Br6PdSr (R-3m) by PBEsol (remark: without LO-TO splitting) => highest zone-center phonon frequency 238 cm⁻¹
Zn5Cu4 (I4/mmm), at 8 GPa by r2SCAN (remark: without LO-TO splitting) => highest zone-center phonon frequency 227 cm⁻¹
Fe3PPd (Pm-3m) by r2SCAN (remark: without LO-TO splitting) => highest zone-center phonon frequency 576 cm⁻¹
YScGa2N4 (P4/mmm) by r2SCAN (remark: without LO-TO splitting) => highest zone-center phonon frequency 632 cm⁻¹
hafnon (HfO4Si), +2% biaxial strain in the (100) plane by PBEsol (remark: without LO-TO splitting) => highest zone-center phonon frequency 966 cm⁻¹ [experiment: unstrained HfO4Si (I41/amd): highest zone-centre phonon = 1022 cm⁻¹ (powder, Raman spectroscopy)]
VGeBi (I4mm) by N12 (remark: without LO-TO splitting) => highest zone-center phonon frequency 252 cm⁻¹
ordered Hg0.5Zn0.5Se (Pmn2_1) by PET-OMAD-S (machine-learned potential) (remark: without LO-TO splitting) => highest zone-center phonon frequency 215 cm⁻¹
Hg3ZnSe2Te2 (Amm2) by r2SCAN (remark: without LO-TO splitting) => highest zone-center phonon frequency 167 cm⁻¹
MoSiZr (Pnma) by r2SCAN (remark: without LO-TO splitting) => highest zone-center phonon frequency 401 cm⁻¹
BaBi2O4 (C2/m), +2.4% biaxial strain in the (100) plane, other dimensions held by HSE06+D3(BJ) (remark: without LO-TO splitting) => highest zone-center phonon frequency 688 cm⁻¹
Au4Mg3Zr (Im-3m) by PBEsol (remark: without LO-TO splitting) => highest zone-center phonon frequency 249 cm⁻¹
cinnabar CdTe, +1.2% biaxial strain in the (10-10) plane by PET-MAD-S 1.6 (machine-learned potential) (remark: without LO-TO splitting) => highest zone-center phonon frequency 153 cm⁻¹ [experiment: unstrained CdTe (F-43m): highest zone-centre phonon = 141 cm⁻¹ (Raman scattering)]
KLiO4W (I-4) by PBEsol (remark: without LO-TO splitting) => highest zone-center phonon frequency 936 cm⁻¹
Ag2In (Cmcm), +0.75% biaxial strain in the (001) plane by HSE06 (remark: without LO-TO splitting) => highest zone-center phonon frequency 154 cm⁻¹
Pb5SnTe6 (C2/m), +0.75% biaxial strain in the (100) plane by GFN1-xTB (tight binding) (remark: without LO-TO splitting) => highest zone-center phonon frequency 170 cm⁻¹
PdPt3Zn4 (P4/mmm), on the lattice of PdAu3Zn4 by r2SCAN (remark: without LO-TO splitting) => highest zone-center phonon frequency 169 cm⁻¹
Na2Sb2Th (P-3m1) by LDA (remark: without LO-TO splitting) => highest zone-center phonon frequency 182 cm⁻¹
IrLaRh (Imma) by HSE06 (remark: without LO-TO splitting) => highest zone-center phonon frequency 220 cm⁻¹
AlNiSc2 (P4/mmm), on the lattice of Sc2NiIn by MACE-MPA-0 (machine-learned potential) (remark: without LO-TO splitting) => highest zone-center phonon frequency 224 cm⁻¹
NiTa7 (P4/mmm) by HSE06 (remark: without LO-TO splitting) => highest zone-center phonon frequency 198 cm⁻¹
LiORb5STe (P4mm) by PBEsol (remark: without LO-TO splitting) => highest zone-center phonon frequency 761 cm⁻¹
Mg6O8Ti (Fm-3m), -0.75% uniaxial strain along [001] by LDA (remark: without LO-TO splitting) => highest zone-center phonon frequency 669 cm⁻¹
rocksaline MgMoN2, +0.8% uniaxial strain along [11-20] by PBEsol (remark: without LO-TO splitting) => highest zone-center phonon frequency 778 cm⁻¹
BiSeZr (Immm), on the lattice of ZrSbSe by r2SCAN (remark: without LO-TO splitting) => highest zone-center phonon frequency 233 cm⁻¹
Hf2TaNb3N6 (R32) by PBEsol (remark: without LO-TO splitting) => highest zone-center phonon frequency 654 cm⁻¹
AlGa2O6Sc (C2/m) by PBEsol (remark: without LO-TO splitting) => highest zone-center phonon frequency 719 cm⁻¹
Ti2ZnN (P63/mmc), +1.2% uniaxial strain along [1-100] by MACE-MPA-0 (machine-learned potential) (remark: without LO-TO splitting) => highest zone-center phonon frequency 487 cm⁻¹
CGe3Sn4 (P3m1) by PBEsol (remark: without LO-TO splitting) => highest zone-center phonon frequency 524 cm⁻¹
CaNi4O8 (R-3m), -1% uniaxial strain along [0001] by PET-OMat-S (machine-learned potential) (remark: without LO-TO splitting) => highest zone-center phonon frequency 620 cm⁻¹
Ag2CaSSiTe3 (Cm) by PBEsol (remark: without LO-TO splitting) => highest zone-center phonon frequency 477 cm⁻¹
ordered In0.75Al0.25Sb0.25As0.75 (Pmm2), on the lattice of In3AlSbP3 by PET-OMAD-S (machine-learned potential) (remark: without LO-TO splitting) => highest zone-center phonon frequency 364 cm⁻¹
AsFeTe (P2_1/c) by PBE0 (remark: without LO-TO splitting) => highest zone-center phonon frequency 350 cm⁻¹